First-principles data

[PBEsol] Sc2MnNi3 in Cmmm, +1.6% uniaxial strain along [001], other dimensions held: calculated E_gap = 0.00 eV
[MACE-MPA-0 (machine-learned potential)] SnS (tin monosulfide) in #11 (remark: doubtful: it includes the strain energy of another functional's geometry): heat of formation = -0.43 eV per atom; vs experiment: SnS (Pnma): formation enthalpy -100 kJ/mol, or -0.5182 eV/atom (298 K)
[r2SCAN+D3(BJ)] beta-indium monoselenide in #194 (remark: without LO-TO splitting): maximum zone-center phonon frequency (no LO-TO splitting) = 229 cm⁻¹; vs experiment: highest zone-centre phonon 227 cm⁻¹ (micro-Raman at room temperature)
[PBEsol] Mg2CdZn2Te5 in I-4m2: m_e* = 0.11 m_e
[r2SCAN-L] GaPd6Te in #123: heat of formation = -0.30 eV per atom
[HSE06] CsPbBr3 (cesium lead bromide) in #63, -1% axial strain in the [100] direction: calculated E_g (direct) = 3.764 eV, strain-induced change in total energy = 0.088 meV atom⁻¹, stress along the uniaxial loading direction (positive for tension) = -0.221 GPa
[r2SCAN+D3(BJ)] WSSe in #156, P3m1 site ordering, fraction of unlike pairs = 13%: calculated E_gap = 0.84 eV; vs experiment: WSSe (R3m): optical gap 1.84 eV (film, 1 layer, photoluminescence band centre)
[r2SCAN-L] Ag2Cu3CoSn2 in #6: D(E) averaged from about 0.2 eV below to about 0.2 eV above E_F = 0.513 states/eV per atom